Simulation summary

## Na2VNbO6 (Fm-3m)
SevenNet-0 (machine-learned potential) results
isotropic aggregate VP: 8.330 km s⁻¹
isotropic aggregate VS: 4.492 km s⁻¹
ΘD (elastic): 656.1 K

## β-HgS (F-43m)
LDA results
isotropic aggregate VP: 3.366 km s⁻¹
isotropic aggregate VS: 1.430 km s⁻¹
ΘD (elastic): 165.0 K
measured: HgS (cinnabar, P3121): longitudinal speed of sound 2.4 km/s, transverse speed of sound 1.27 km/s; HgS (phase not stated): Debye temperature 152 K (calorimetric, extrapolated to 0 K)

## cubic strontium titanate (Pm-3m, #221), at the lattice parameters of SrHfO₃
PET-MAD-S 1.6+D3(BJ) (machine-learned potential) results
isotropic aggregate VP: 6.596 km s⁻¹
isotropic aggregate VS: 4.175 km s⁻¹
ΘD (elastic): 569.6 K
measured: SrTiO3 (Pm-3m): Debye temperature 433 K (oxygen-deficient, n-type); SrTiO3 (perovskite, Pm-3m): longitudinal speed of sound 8.03 km/s (isotropic aggregate value); unstrained SrTiO3 (perovskite structure, Pm-3m): transverse speed of sound 4.78 km/s (polycrystal)

## Li2NiIn (F-43m)
MACE-MPA-0 (machine-learned potential) results
isotropic aggregate VP: 4.224 km s⁻¹
isotropic aggregate VS: 2.320 km s⁻¹
ΘD (elastic): 311.7 K

## L12 PdCu₃
MACE-MPA-0 (machine-learned potential) results
isotropic aggregate VP: 4.763 km s⁻¹
isotropic aggregate VS: 2.422 km s⁻¹
ΘD (elastic): 344.4 K
measured: PdCu3 (disordered fcc (A1), Fm-3m): Debye temperature 323 K (calorimetric)

## rock-salt vanadium carbide
MACE-MPA-0 (machine-learned potential) results
isotropic aggregate VP: 10.28 km s⁻¹
isotropic aggregate VS: 5.822 km s⁻¹
ΘD (elastic): 927.1 K

## alpha-iron, external pressure of 2 GPa
MACE-MPA-0 (machine-learned potential) results
isotropic aggregate VP: 6.566 km s⁻¹
isotropic aggregate VS: 3.581 km s⁻¹
ΘD (elastic): 522.5 K
measured: Fe (Im-3m) at ambient pressure: longitudinal speed of sound 5.95 km/s (polycrystal, 295 K), transverse speed of sound 3224 m/s, or 3.224 km/s (293 K, soft iron), Debye temperature 453 K (calorimetric, heat capacity Debye fit)

## cubic magnesium gallium nitride (Mg₃GaN) (Pm-3m, #221)
SevenNet-0 (machine-learned potential) results
isotropic aggregate VP: 5.097 km s⁻¹
isotropic aggregate VS: 2.514 km s⁻¹
ΘD (elastic): 330.6 K

## cubic thallium chloride (Fm-3m, #225)
PET-OMAD-S (machine-learned potential) results
isotropic aggregate VP: 2.214 km s⁻¹
isotropic aggregate VS: 0.986 km s⁻¹
ΘD (elastic): 104.6 K
measured: TlCl (CsCl type, Pm-3m): longitudinal speed of sound 2.276 km/s (300 K, Hill average from single-crystal constants, ultrasonic pulse), transverse speed of sound 1.147 km/s (300 K, Hill average from single-crystal constants, ultrasonic pulse), Debye temperature 125.6 K (300 K, from elastic constants, Hill average from single-crystal constants)

## CoSn (Pm-3m)
PET-OMat-S (machine-learned potential) results
isotropic aggregate VP: 3.835 km s⁻¹
isotropic aggregate VS: 1.350 km s⁻¹
ΘD (elastic): 182.4 K

## cubic magnesium zinc selenide (MgZn₃Se₄) (Pm-3m, #221)
SevenNet-0 (machine-learned potential) results
isotropic aggregate VP: 4.426 km s⁻¹
isotropic aggregate VS: 2.358 km s⁻¹
ΘD (elastic): 289.6 K

## cubic aluminum scandium oxide (AlScO₃) (Pm-3m, #221)
PET-OMat-S (machine-learned potential) results
isotropic aggregate VP: 9.557 km s⁻¹
isotropic aggregate VS: 5.549 km s⁻¹
ΘD (elastic): 860.0 K
measured: AlScO3 (perovskite, Pnma): longitudinal speed of sound 10.08 km/s (isotropic aggregate value), transverse speed of sound 5.72 km/s (isotropic aggregate)

## cubic iridium cadmium nitride (Ir₃CdN) (Pm-3m, #221)
PET-OMat-S (machine-learned potential) results
isotropic aggregate VP: 4.417 km s⁻¹
isotropic aggregate VS: 1.987 km s⁻¹
ΘD (elastic): 274.9 K

## CsCl-type ScCd
SevenNet-0 (machine-learned potential) results
isotropic aggregate VP: 3.711 km s⁻¹
isotropic aggregate VS: 1.478 km s⁻¹
ΘD (elastic): 177.2 K

## full-Heusler Co₂MnSi
MACE-MPA-0 (machine-learned potential) results
isotropic aggregate VP: 6.641 km s⁻¹
isotropic aggregate VS: 3.721 km s⁻¹
ΘD (elastic): 554.2 K
measured: Debye temperature 520 K (calorimetric, low-temperature specific heat)

## silver
GFN1-xTB (tight binding) results
isotropic aggregate VP: 3.914 km s⁻¹
isotropic aggregate VS: 1.591 km s⁻¹
ΘD (elastic): 201.3 K
measured: longitudinal speed of sound 3.65 km/s (polycrystal, 295 K), transverse speed of sound 1610 m/s (298 K), Debye temperature 225 K (bulk)

## cubic Pd₃Hg intermetallic (Pm-3m, #221)
MACE-MPA-0 (machine-learned potential) results
isotropic aggregate VP: 3.624 km s⁻¹
isotropic aggregate VS: 1.655 km s⁻¹
ΘD (elastic): 217.0 K

## rock-salt indium phosphide
PBEsol results
isotropic aggregate VP: 4.852 km s⁻¹
isotropic aggregate VS: 2.609 km s⁻¹
ΘD (elastic): 318.2 K
measured: InP (F-43m): transverse speed of sound 3.1 km/s, Debye temperature 322 K (referred to 0 K); InP (zincblende, F-43m): longitudinal speed of sound 5.13 km/s (300 K)

## L12 Pd₃Sn (Pm-3m, #221)
PBEsol results
isotropic aggregate VP: 4.757 km s⁻¹
isotropic aggregate VS: 2.388 km s⁻¹
ΘD (elastic): 318.3 K

## cubic gallium indium antimonide (GaInSb₂) (F-43m, #216)
PET-OMAD-S (machine-learned potential) results
isotropic aggregate VP: 3.609 km s⁻¹
isotropic aggregate VS: 1.994 km s⁻¹
ΘD (elastic): 209.3 K

## cubic ScAl₂ intermetallic (Fd-3m, #227), at the lattice parameters of YAl₂
PET-OMAD-S (machine-learned potential) results
isotropic aggregate VP: 6.435 km s⁻¹
isotropic aggregate VS: 3.981 km s⁻¹
ΘD (elastic): 483.4 K

## altaite (lead telluride)
PET-MAD-S 1.6 (machine-learned potential) results
isotropic aggregate VP: 2.870 km s⁻¹
isotropic aggregate VS: 1.589 km s⁻¹
ΘD (elastic): 160.9 K
measured: longitudinal speed of sound 2807 m/s, transverse speed of sound 1559 m/s, Debye temperature 135.2 K (rock-salt, from thermal expansion V(T) fit, powder X-ray diffraction)

## cubic vanadium cobalt nitride (VCo₃N) (Pm-3m, #221)
SevenNet-l3i5 (machine-learned potential) results
isotropic aggregate VP: 6.219 km s⁻¹
isotropic aggregate VS: 2.850 km s⁻¹
ΘD (elastic): 440.8 K

## rock-salt ZrN (Fm-3m)
PET-OMat-S (machine-learned potential) results
isotropic aggregate VP: 7.554 km s⁻¹
isotropic aggregate VS: 4.236 km s⁻¹
ΘD (elastic): 610.8 K
measured: Debye temperature 515 K (B1, calorimetric, computed per mole of metal atoms only, low-temperature specific heat)

## Ta3Al (Pm-3n)
PET-OMAD-S (machine-learned potential) results
isotropic aggregate VP: 4.297 km s⁻¹
isotropic aggregate VS: 2.176 km s⁻¹
ΘD (elastic): 282.1 K

## cubic As1 Ni1 Si1 (F-43m, #216)
MACE-MPA-0 (machine-learned potential) results
remark: doubtful: the cell is unstable against strain in DFT
isotropic aggregate VP: 5.040 km s⁻¹
isotropic aggregate VS: 1.690 km s⁻¹
ΘD (elastic): 229.9 K

## cubic lead germanide (PbGe) (F-43m, #216)
PET-OMat-S (machine-learned potential) results
isotropic aggregate VP: 2.988 km s⁻¹
isotropic aggregate VS: 1.787 km s⁻¹
ΘD (elastic): 182.6 K

## trigonal gallium aluminum nitride (GaAlN₂) (P3m1, #156)
PBE results
isotropic aggregate VP: 8.476 km s⁻¹
isotropic aggregate VS: 4.909 km s⁻¹
ΘD (elastic): 724.9 K

## B2 NiTi (Pm-3m)
PET-OMat-S (machine-learned potential) results
isotropic aggregate VP: 5.505 km s⁻¹
isotropic aggregate VS: 2.236 km s⁻¹
ΘD (elastic): 316.0 K
measured: NiTi (P21/m): Debye temperature 356.5 K (polycrystal, calorimetric, relaxation calorimetry)

## cubic barium strontium ruthenium oxide (BaSrRu₂O₆) (Fm-3m, #225)
SevenNet-0 (machine-learned potential) results
isotropic aggregate VP: 5.653 km s⁻¹
isotropic aggregate VS: 2.818 km s⁻¹
ΘD (elastic): 400.0 K

## B2 RuAl (Pm-3m)
PET-OMat-S (machine-learned potential) results
isotropic aggregate VP: 6.416 km s⁻¹
isotropic aggregate VS: 3.497 km s⁻¹
ΘD (elastic): 486.9 K

## orthorhombic Al3 As2 In1 Sb2 (Pmm2, #25)
PBEsol results
isotropic aggregate VP: 4.683 km s⁻¹
isotropic aggregate VS: 2.591 km s⁻¹
ΘD (elastic): 285.7 K